DFT results

With r²SCAN+rVV10, against HSE06's band edges, we obtain for Ni incorporated on the Mg sublattice (Ni_Mg) in NiAs-type MgTe (space group P6₃/mmc, No. 194) an acceptor charge transition level referenced to the VBM of 1.32 eV and an energy separation between the deepest defect level and the nearest band edge of 0.19 eV.
Calculations on Ca₃Ga₂O₆ (space group I4/mmm, No. 139) with hybrid DFT (HSE06) yield a calculated bandgap of 3.30 eV.
Calculations on Rh₂CrSn (space group I4/mmm, No. 139) with DFT (r2SCAN) yield an atomic volume of 15.1 Å³/atom.
With DFT (r2SCAN), we obtain for Ca₂Ir₂Cu (space group C2/c, No. 15) an atomic volume of 20.0 Å³/atom.
Calculations on SmIr₂B₂ (space group Fddd, No. 70) with DFT (r2SCAN) yield a bulk modulus of 207 GPa.
With DFT (r2SCAN), we obtain for a neutral vacancy on the Mg sublattice (V_Mg) in MgAg₁₂Zn₆ (space group R-3, No. 148) (Mg-rich) an E_form of 1.21 eV.
Calculations on the (110) facet of MgWRu₂ (space group Fm-3m, No. 225) with DFT (r2SCAN) yield a γ_surf of 2.64 J m-2.
With DFT (r2SCAN), we obtain for Nb₄W₅ (space group I4/mmm, No. 139) an atomic volume of 16.7 Å³/atom.
With DFT (r2SCAN), we obtain for Ti₆Sn₂N (space group P-3m1, No. 164) a Wulff shape elongation of 1.18, a flatness of the crystal's equilibrium form of 1, a relative area of the most exposed facet family in the Wulff construction of 42 %, a surface energy weighted by Wulff facet area fractions of 1.584 J m-2, an energy of formation for a particle 5 nanometres in size of -0.560 eV atom⁻¹ and an ECS sphericity of 0.93.
Calculations on Sr₂MnMoO₆ (space group P2₁/c, No. 14) with hybrid DFT (HSE06) yield a calculated minimum vertical gap between the valence and conduction bands of 1.90 eV.
Calculations on Mg in dilute solid solution in MgTi₁₆Fe₁₅ (space group Fm-3m, No. 225) with DFT (r2SCAN) (remark: with the Mg on Ti) yield an enthalpy of solution of the dopant of 1.13 eV, a dopant ΔH_sol at saturation of 1.13 eV, a ΔV per solute atom of 0.5 Å^3 and a vacancy–solute binding energy Eb of -0.10 eV.
Calculations on Y3PdSi3 (space group C2/m) with DFT (r2SCAN) yield a ΔEf of -0.96 eV atom⁻¹.
With hybrid DFT (HSE06), we obtain for K₃YSi₂O₇ (space group P6₃/mcm, No. 193) a calculated bandgap of 5.33 eV.
With DFT (r2SCAN), we obtain for the (010) facet of Bi₃InTa₁₂O₃₆ (space group Cm, No. 8) (remark: perhaps lowered by a distortion) a γ_surf of 0.84 J m-2.
Calculations on Cu₂CdSnTeSe₃ (space group Cm, No. 8) with HSE06+D3 yield an atomic volume of 24.9 Å³/atom.
With DFT (r2SCAN), we obtain for YAu2Si2 (space group I4/mmm) a density ρ of 9.74 g/cm3, an energy relative to the most stable decomposition products of 7 meV per atom, an E_coh per atom of 4.66 eV atom⁻¹ and a density of states at the Fermi energy of 0.23 per eV per atom.
Calculations on Ca₃Ga₂N₄ (space group C2/c, No. 15) with hybrid DFT (HSE06) yield a calculated minimum vertical gap between the valence and conduction bands of 3.23 eV and a calculated band gap with SOC of 3.23 eV.
With r²SCAN+rVV10, we obtain for a neutral vacancy on the Ti sublattice (V_Ti) in brookite TiO₂ (space group Pbca, No. 61) a net moment change per monovacancy (ΔM_vac) of 2 μ_B.
Calculations on the (310) facet of cubic PbTiO₃ with r²SCAN+rVV10 yield a γ_surf of 1.17 J m-2.
Calculations on Al2Se3 (space group Cc) with r²SCAN+rVV10, with faces that a learned potential relaxed and DFT didn't yield an E_form of a 5 nm particle from MLFF-relaxed slabs not re-relaxed in DFT of -0.869 eV atom⁻¹.
Calculations on CuCd2AlTe4 (space group I-42m) with DFT (r2SCAN) yield a bulk modulus of 47 GPa.
With the study of a defect (r²SCAN, against HSE06's band edges, with one trapped carrier's self-interaction removed), we obtain for interstitial Na in orthorhombic CaZrO3 (space group Pnma) a defect formation energy (DFE) with EF at the center of the band gap, under defect-favoring growth conditions of 1.16 eV and a sodium interstitial defect formation energy relative to the pure element, with the Fermi level at midgap of 1.16 eV.
With DD-r²SCANH, we obtain for KVO₃ (space group Pbcm, No. 57) a calculated bandgap of 6.19 eV. Measurements on it find a band gap of 3.1 eV (powder, 295 K, diffuse reflectance).
Calculations on Cd₄TeSeS₂ (space group I-42m, No. 121) with r²SCAN+rVV10 yield a shear modulus G of 15 GPa and an E of 40 GPa.